LaMgPd2Al [P4/nmm]
functional: r²SCAN
V/N: 20.8 Å^3/atom

rubidium pertechnetate [Pbcn]
functional: r2SCAN+rVV10
V/N: 18.9 Å^3/atom
observed: RbTcO4 (I41/a): volume = 18.70 Å³/atom (diffraction)

YZn3P3 [P63/mmc], (10-11) surface
functional: r²SCAN
remark: may be polar
surface energy: 0.90 J m⁻²

Li3SnF6 [R-3]
functional: r2SCAN+rVV10
formation energy per atom: -2.90 eV/atom

PbHf3N2 [P63/mmc], (10-12) surface
functional: r²SCAN
surface energy: 1.35 J m⁻²

Li2Zr3N4 [P3m1]
functional: r²SCAN
bulk modulus B: 132 GPa

Mg2AlGe2P5 [I-4]
functional: r²SCAN
mass density: 2.87 g/cm³
decomposition energy ΔEd (compound minus competing phases): 12 meV per atom
cohesion energy: 3.63 eV/atom

phenakite-type LiZnAsO4
functional: r²SCAN
mass density: 3.94 g/cm³
decomposition energy ΔEd (compound minus competing phases): -28 meV per atom
cohesion energy: 4.24 eV/atom

CsMg4Ga5Te12 [P1]
functional: r²SCAN
calculated E_gap: 1.83 eV

CaThSi2 [C2/c], (001) surface
functional: r²SCAN
remark: on (001), next to Ca, Si and Th, at a higher saddle than the lowest, with the bond at 1.43 Å
r2SCAN saddle-point energy for N2 dissociation: -0.26 eV

Mg4Zn2As2Te3 [R-3m], (10-17) surface
functional: r2SCAN+rVV10
ionization potential (IP): 4.19 eV

Pd5Bi2 [I-42d]
functional: r²SCAN
V/N: 19.6 Å^3/atom

Ti3Co4Ga [R-3m]
functional: r²SCAN
mass density: 7.28 g/cm³
decomposition energy ΔEd (compound minus competing phases): -5 meV per atom
cohesion energy: 4.94 eV/atom
Fermi-level density of states: 0.28 per eV per atom

NbSb2O5Cl [P-1]
functional: r2SCAN+D4
total magnetic moment per atom: 0.00 Bohr magnetons per atom

Sr3Ru8O16 [P-1], (001) surface
functional: r²SCAN
work function Φ: 1.84 eV

NaBaZnAlSe4 [P4/nbm]
functional: r2SCAN+rVV10
mass density: 4.89 g/cm³
decomposition energy ΔEd (compound minus competing phases): 65 meV per atom
cohesion energy: 3.83 eV/atom

PbBiO2(IO3) [Aem2]
functional: r2SCAN+rVV10
mass density: 7.11 g/cm³
decomposition energy ΔEd (compound minus competing phases): 129 meV per atom
cohesion energy: 3.52 eV/atom

Lu2O2(O2) [C2/m]
functional: r²SCAN
mass density: 9.47 g/cm³
decomposition energy ΔEd (compound minus competing phases): 25 meV per atom
cohesion energy: 6.53 eV/atom

Ca3Si2B15 [Cmmm]
functional: r²SCAN
total magnetic moment per atom: 0.00 Bohr magnetons per atom

NaRhSn [Pnma]
functional: r²SCAN
calculated E_gap: 0.00 eV

SrSiO2(OH)2 [P212121]
functional: r²SCAN
calculated E_gap: 5.94 eV

BiInSe2 [P21/m], (10-1) surface
functional: r2SCAN+rVV10
surface energy: 0.32 J m⁻²

OsIr2 [Cmcm]
functional: r²SCAN
calculated E_gap: 0.00 eV

Sr3Sc4Zn10 [P-6m2]
functional: r2SCAN+rVV10
mean surface energy of the equilibrium morphology: 0.76 J m⁻²
fraction of the Wulff shape covered by the predominant {hkl} family: 58 %
Wulff shape flatness: 2.79
Wulff shape elongation: 1
sphericity of the equilibrium crystal shape: 0.77
energy of formation of a 5 nm nanocrystal: -0.173 eV/atom